At the DFT (r2SCAN) level, KAg3ZnC6N6 (P312) (remark: doubtful: it relaxed to a cell whose proportions differ from the given one's by over 8%) shows a cell volume per atom of 18.5 A^3/atom.
At the DFT (r2SCAN) level, Pt4Cu3 (I4/mmm) (on the lattice of Au4Cu3) shows an average DOS within approximately ±0.2 eV of the Fermi level of 1.194 states/eV per atom, a single-crystal elastic constant C11 of 132.5 GPa, a single-crystal elastic constant C12 of 116.6 GPa, a single-crystal elastic constant C13 of 131.2 GPa, a single-crystal elastic constant C33 of 135.8 GPa and a single-crystal elastic constant C44 of 71.76 GPa.
According to DFT (PBEsol), ScGeTaO6 (P42nm, No. 102) has a single-crystal elastic constant C13 of 143.3 GPa, a single-crystal elastic constant C33 of 466.9 GPa, a single-crystal elastic constant C44 of 99.36 GPa, a νH of 0.287, a polycrystalline longitudinal sound velocity of 7.351 km/s and a transverse sound velocity vt of the polycrystalline aggregate of 4.018 km/s.
According to DFT (r2SCAN), In2Te (P63/mmc, No. 194) (on the lattice of In2Se) has an average DOS within approximately ±0.2 eV of the Fermi level of 0.398 states/eV per atom.
According to PET-OMat-S (machine-learned potential), TiAg (R-3m, No. 166) has a cell volume per atom of 17.3 A^3/atom. Experimentally, TiAg (P4/mmm) has a volume of 17.17 Å³/atom (diffraction).
According to SG4, ZrNb2Al4 (I4/mmm, No. 139) has a cell volume per atom of 17.3 A^3/atom.
According to DD-RSH-CAM, NaMnAsO4 (I-4) (spins up-up-down) has a magnetic moment of 0.24 μ_B/atom.
At the RPA@r2SCAN level, PbTaNO2 (P4mm, No. 99) shows a formation energy of -1.70 eV atom⁻¹.
At the r2SCAN-L level, LuAlSi2 (P-3m1, No. 164) shows a computed energy gap of 0.00 eV.
According to r2SCAN+rVV10, gallium(II) bromide (Cm, No. 8) (on the lattice of GaI2) (remark: doubtful) has a CBM effective mass of 1.14 mₑ.
At the hybrid DFT (HSE06) level, zinc cyanamide (R-3m, No. 166) shows a computed energy gap of 3.39 eV. When ZnCN2 (I-42d) is measured, the band gap is 4.32 eV (indirect gap).
At the hybrid DFT (HSE06) level, MgLa3S (Pmmm, No. 47) shows a cell volume per atom of 33.5 A^3/atom.